Calculated properties

trigonal Zn3SSe2 (P3m1) by r2SCAN (remark: without LO-TO splitting) -> highest zone-center phonon 331 cm-1
tetragonal Zn2MgO3 (I4/mmm), (001) plane strained biaxially by +1.5% by WC -> calculated band gap 1.5 eV [experiment: Zn2MgO3 (alloy, P63mc): band gap = 3.99 eV (film, optical transmission)]
YbNi2Si2 (I4/mmm) by HSE12s -> density of states within about 0.2 eV of the Fermi level 0.462 states/eV per atom
cubic NiRuP (F-43m) by LAK -> calculated band gap 0.0 eV
SnMoS4 (Cm) by rVV10 -> lowest optical phonon at the zone centre (negative if imaginary) 55.64 cm⁻¹
monoclinic Mg2SnK2Te4 (C2/m), in the unit cell of Tl2SnMg2Te4 by HSE06 -> calculated smallest direct gap 1.673 eV
orthorhombic ordered BeTe0.75Se0.25 (Amm2), +3% biaxial strain in (010), no Poisson relaxation by AM05 -> lowest optical phonon at the zone centre (negative if imaginary) 37.22 cm⁻¹
cubic CuPtScMg (F-43m) by optPBE-vdW (remark: without LO-TO splitting) -> highest zone-center phonon 270 cm-1
tetragonal CdLi2I4 (P-42m), (001) plane strained biaxially by +2.4% by r²SCAN+D3(BJ)-ATM -> lowest optical phonon at the zone centre (negative if imaginary) 40.09 cm⁻¹, mean electronic relative permittivity 3.510, long-wavelength refractive index (mean over directions) 1.873, birefringence (extraordinary less ordinary index) -0.009
rhombohedral SnPb3S4 (R-3m), under 2 GPa by GW (G0W0 from r²SCAN) -> calculated band gap 0.4 eV
tetragonal AgAl3Ti4 (I4/mmm) by EAM (force field) -> shear modulus (Hill average) 21.83 GPa, Young's modulus (Hill average) 59.02 GPa, highest zone-centre vibration of the computed cell 283.9 cm⁻¹, energy of mixing from TiAl and TiAg in the P4/mmm structure -7.943 meV/atom, Poisson's ratio (Hill average) 0.352, longitudinal speed of sound in a polycrystal 4.616 km/s
tetragonal ordered Co2Si0.5Ge0.5 (P4/mmm) by HISS (remark: doubtful: the cells may be in different spin or electronic states, so their differences needn't come from the stated change) -> magnetic moment 1.3 μB/atom
trigonal MoW4Ta (P-3m1) by HSE06 (remark: without LO-TO splitting) -> highest zone-center phonon 253 cm-1
cubic PdOsP (F-43m), in the unit cell of OsPdAs by PBEsol -> lowest optical phonon at the zone centre (negative if imaginary) 176.1 cm⁻¹
orthorhombic tridymite (silicon dioxide) (C222_1), uniaxially strained by +0.8% along [100] by PBEsol (remark: without LO-TO splitting) -> highest zone-center phonon 1234 cm-1 [experiment: unstrained SiO2 (P42/mnm): highest zone-centre phonon = 966.2 cm⁻¹ (Raman)]
tetragonal AgRbSi2 (P4/mmm) by r2SCAN (remark: doubtful) -> static dielectric constant 6
FePtNi2N (P4/mmm) by M06-SX (remark: not the ground state) -> magnetic moment 0.0 μB/atom
L12 InPt3, +3.6% axial strain along [001] at fixed cross-section by r2SCAN (remark: without LO-TO splitting) -> highest zone-center phonon 166 cm-1
orthorhombic AuPtCuMn (Pmmm) by OFR2 -> magnetic moment 0.0 μB/atom
Co7Al (Fm-3m), +1.5% uniaxial strain along [001] by PET-OMat-S (machine-learned potential) -> volume 11 Å³/atom
Pb3SnSe3S (Cm) by r2SCAN -> volume 28 Å³/atom
In2S (Cmcm) by optB86b-vdW (remark: doubtful: it includes the strain energy of another functional's geometry) -> formation energy -0.4 eV/atom
KMg2Cd2As3 (R-3m) by r2SCAN -> volume 26 Å³/atom
trigonal SrBa2As2 (P-3m1) by GLLB-SC -> calculated smallest direct gap 1.696 eV